Simulation summary

At the vdW-DF2 level, VNi (Cmmm, no. 65) shows an enthalpy of formation of -0.12 eV/atom.
According to MACE-MPA-0 (machine-learned potential), Sc3CuAl3Si2 (P-62m, no. 189) has an enthalpy of formation of -0.65 eV/atom.
At the LDA level, Ba3OS2 (P-3m1) (remark: doubtful: it includes the strain energy of another functional's geometry) shows an enthalpy of formation of -2.33 eV/atom.
According to PBEsol, LaIrP (I4_1md, no. 109) has an enthalpy of formation of -1.20 eV/atom.
At the r2SCAN level, Au5Si (P-62m, no. 189) shows an enthalpy of formation of 0.14 eV/atom.
At the PBEsol level, K2PbF2Cl2 (I4/mmm, no. 139) shows an enthalpy of formation of -2.08 eV/atom.
According to PET-OMAD-S (machine-learned potential), MgHg2Zn2Se5 (I-4m2) has an enthalpy of formation of -0.58 eV/atom.
At the PBEsol level, Li2CaSiSe4 (I-4, no. 82) shows an enthalpy of formation of -1.07 eV/atom.
At the mBEEF level, MgPtPdGe (Pmmm, no. 47) shows an enthalpy of formation of -0.68 eV/atom.
At the PBEsol level, Ti4SiSn (C2/m) shows an enthalpy of formation of -0.45 eV/atom.
At the PBEsol level, chalcopyrite CuGaTe2 (I-42d, no. 122) shows an enthalpy of formation of -0.24 eV/atom. As measured, it has a formation enthalpy of -168.2 kJ/mol.
According to WC, TiWC (Pmn2_1, no. 31) (remark: doubtful: it includes the strain energy of another functional's geometry) has an enthalpy of formation of -0.56 eV/atom.
At the HSE06 level, KPd2P2 (I4/mmm, no. 139) shows an enthalpy of formation of -0.50 eV/atom.
According to PBEsol, In2B5N4As3 (Cm, no. 8) has an enthalpy of formation of -0.10 eV/atom.
According to SG4, Sn5C4Ge (Cm, no. 8) (remark: doubtful: it includes the strain energy of another functional's geometry) has an enthalpy of formation of 0.73 eV/atom.
At the PBEsol level, SnPb3S3Se (R3m, no. 160) shows an enthalpy of formation of -0.53 eV/atom.
At the PBEsol level, CoNi3Si8 (Cmmm) shows an enthalpy of formation of -0.51 eV/atom.
According to PET-OMat-S (machine-learned potential), Mg3Rh4Al (P4/mmm) has an enthalpy of formation of -0.63 eV/atom.
According to r2SCAN, lautite (CuAsS) (Pnma, no. 62) has an enthalpy of formation of -0.26 eV/atom. In the lab, it shows a formation enthalpy of -64.3 kJ/mol (at 298 K, by electromotive force measurements).
At the PET-OMat-S (machine-learned potential) level, KRhTe2 (R-3m, no. 166) shows an enthalpy of formation of -0.62 eV/atom.
At the rMS-RPBEl level, Cs3AgAuCl2Br3 (I4mm) shows an enthalpy of formation of -1.11 eV/atom.
At the MS-PBEl level, BaSi (Pnma, no. 62) (remark: doubtful: it includes the strain energy of another functional's geometry) shows an enthalpy of formation of -0.41 eV/atom. Measurements on BaSi (Cmcm) find a formation enthalpy of -100 kJ/mol (give or take 0.03, by Knudsen effusion).
At the MS-B86bl level, Sc2WN4 (Fddd, no. 70) shows an enthalpy of formation of -1.00 eV/atom.
At the MACE-MPA-0 (machine-learned potential) level, HfZr3Zn4 (Im-3m, no. 229) shows an enthalpy of formation of -0.26 eV/atom.
At the PET-OMat-S (machine-learned potential) level, SrAu5 (P6/mmm, no. 191) shows an enthalpy of formation of -0.47 eV/atom.
At the PET-MAD-S 1.6 (machine-learned potential) level, CsIrS2 (R-3m, no. 166) shows an enthalpy of formation of -0.82 eV/atom.
At the PET-OMAD-S (machine-learned potential) level, HfWTi2C4 (R3m) shows an enthalpy of formation of -0.73 eV/atom.
According to PET-OMAD-S (machine-learned potential), MoRh6Sn (P4/mmm) has an enthalpy of formation of -0.31 eV/atom.
At the r²SCAN+SOC level, In2Ga2PSb3 (P3m1, no. 156) shows an enthalpy of formation of -0.17 eV/atom.
According to r²SCAN+rVV10, TaMnIr2 (I-4m2, no. 119) (remark: not the ground state; doubtful: it includes the strain energy of another functional's geometry) has an enthalpy of formation of -0.51 eV/atom.
According to MACE-MPA-0 (machine-learned potential), C15b MgCu4Sn has an enthalpy of formation of -0.12 eV/atom.
At the HSE06+D3(BJ) level, ZrNI (P4/nmm, no. 129) shows an enthalpy of formation of -1.70 eV/atom.